With HSE06, we obtain for BeSiO3 (Aem2) (temperature: 300, grain: 20) a BTE-predicted c-direction phonon thermal conductivity κ_ph at 300 K in HSE06 of 43.51 W/(m·K).
Calculations on UTl6O12 (R-3) (temperature: 300) with HSE06 yield a BTE-predicted c-direction phonon thermal conductivity κ_ph at 300 K in HSE06 of 1.97 W/(m·K).
Calculations on Al2Co4O9 (P-3c1) (temperature: 300) with HSE06 yield a BTE-predicted c-direction phonon thermal conductivity κ_ph at 300 K in HSE06 of 57.85 W/(m·K).
Calculations on CoAlB2O6 (R-3) (temperature: 300) with HSE06 yield a BTE-predicted c-direction phonon thermal conductivity κ_ph at 300 K in HSE06 of 39.82 W/(m·K).
With HSE06, we obtain for BaSnIr2O6 (P63/m) (temperature: 300) a BTE-predicted c-direction phonon thermal conductivity κ_ph at 300 K in HSE06 of 5.22 W/(m·K).
With HSE06, we obtain for pyrochlore Pt2Y2O7 (temperature: 300) a BTE-predicted c-direction phonon thermal conductivity κ_ph at 300 K in HSE06 of 18.47 W/(m·K).
Calculations on VCuLi2S4 (P-42m) (temperature: 300) with HSE06 yield a BTE-predicted c-direction phonon thermal conductivity κ_ph at 300 K in HSE06 of 9.99 W/(m·K).
Calculations on Mg6NiO8 (Fm-3m) (temperature: 300) with HSE06 yield a BTE-predicted c-direction phonon thermal conductivity κ_ph at 300 K in HSE06 of 18.55 W/(m·K) and a relative increase in HSE06 κ_ph at T = 300 K with all elements monoisotopic of 3.7 %.
Calculations on NaHf3Pt3CuSn2Sb2 (R3m) (temperature: 300) with HSE06 yield a BTE-predicted c-direction phonon thermal conductivity κ_ph at 300 K in HSE06 of 2.48 W/(m·K).
With HSE06, we obtain for Ta2Al2BeO9 (R-3c) (temperature: 300) a BTE-predicted c-direction phonon thermal conductivity κ_ph at 300 K in HSE06 of 13.76 W/(m·K).
Calculations on beta-cristobalite-type germanium dioxide (I-42d) (temperature: 300) with HSE06 yield a BTE-predicted c-direction phonon thermal conductivity κ_ph at 300 K in HSE06 of 8.01 W/(m·K) and a relative increase in HSE06 κ_ph at T = 300 K with all elements monoisotopic of 1.2 %. Experiment gives GeO2 (P42/mnm) a thermal conductivity of 52.9 W/(m K) (film, 1100 nm, along c, 300 K, time-domain thermoreflectance).
Calculations on PdNiO2 (Pmmm) (temperature: 300) with HSE06 yield a BTE-predicted c-direction phonon thermal conductivity κ_ph at 300 K in HSE06 of 104.48 W/(m·K) and a relative increase in HSE06 κ_ph at T = 300 K with all elements monoisotopic of 15.4 %.